* RbHf3TiN5 (space group P21/m): DFT-r2SCAN ΔH_f -1.66 eV per atom
* LiGaSiTeS3 (space group #1): DFT-r2SCAN ΔH_f -0.84 eV per atom
* KTa8B2Te8 (space group #8): DFT-r2SCAN ΔH_f -0.61 eV per atom
* hematite (diiron trioxide): r²SCANh ΔH_f -1.83 eV per atom; vs experimental value: formation enthalpy -824.2 kJ/mol (α, 298 K)
* Sr16PdSn7O32 (space group #10): r²SCANh ΔH_f -2.56 eV per atom
* Ta2Ag2Al2C (space group P-3m1): DFT-r2SCAN ΔH_f -0.34 eV per atom
* CuAlTe2 (space group Pmc21): DFT-HSE06 ΔH_f -0.50 eV per atom
* Nb4MnGaSi2 (space group #140): DFT-r2SCAN ΔH_f -0.53 eV per atom
* Ti4C3F (space group #194): DFT-r2SCAN ΔH_f -1.28 eV per atom
* CaY2C6 (space group I4/mmm): DFT-r2SCAN ΔH_f -0.28 eV per atom
* CoGa (space group #198): DFT-PBEsol ΔH_f -0.24 eV per atom; vs experimental value: CoGa (B2, Pm-3m): formation enthalpy -71 kJ/mol
* CsGe2Nb8Te8 (space group #83), spin polarization neglected: r²SCAN+rVV10 ΔH_f -0.68 eV per atom
* discandium trisulfide (Sc2S3) (space group #8): r²SCAN+rVV10 ΔH_f -2.17 eV per atom; vs experimental value: Sc2S3 (Fddd): formation enthalpy -1171.5 kJ/mol, or -2.4284 eV/atom (298 K)
* zinc-blende ZnS: DFT-r2SCAN ΔH_f -0.98 eV per atom; vs experimental value: formation enthalpy -205.98 kJ/mol (298 K, more stable of two crystalline forms)
* thorium dinitride (ThN2) (space group #15): DFT-r2SCAN ΔH_f -1.29 eV per atom
* AsS3 (space group #150): r²SCAN+rVV10 ΔH_f -0.03 eV per atom
* Sc4Sb2O (space group #139): DFT-r2SCAN ΔH_f -1.57 eV per atom
* K2Ba5S2 (space group #164): r²SCAN+rVV10 ΔH_f -1.05 eV per atom
* Ta2W3Sn (space group P4/nmm): DFT-r2SCAN ΔH_f 0.03 eV per atom
* Sr7Pb2Ta2N6 (space group #5): DFT-r2SCAN ΔH_f -1.12 eV per atom
* CuHg2Cd8MoTe8Se4 (space group #8): r²SCAN+rVV10 ΔH_f -0.36 eV per atom
* Ca2PdAu (space group #225): DFT-r2SCAN ΔH_f -0.75 eV per atom
* Li2UMo2O10 (space group #2): DFT-r2SCAN ΔH_f -2.52 eV per atom; vs experimental value: formation enthalpy -3456 kJ/mol (powder, 298 K, HF solution calorimetry)
* Na3Er4CuPd24O32 (space group #146): DFT-PBEsol ΔH_f -1.12 eV per atom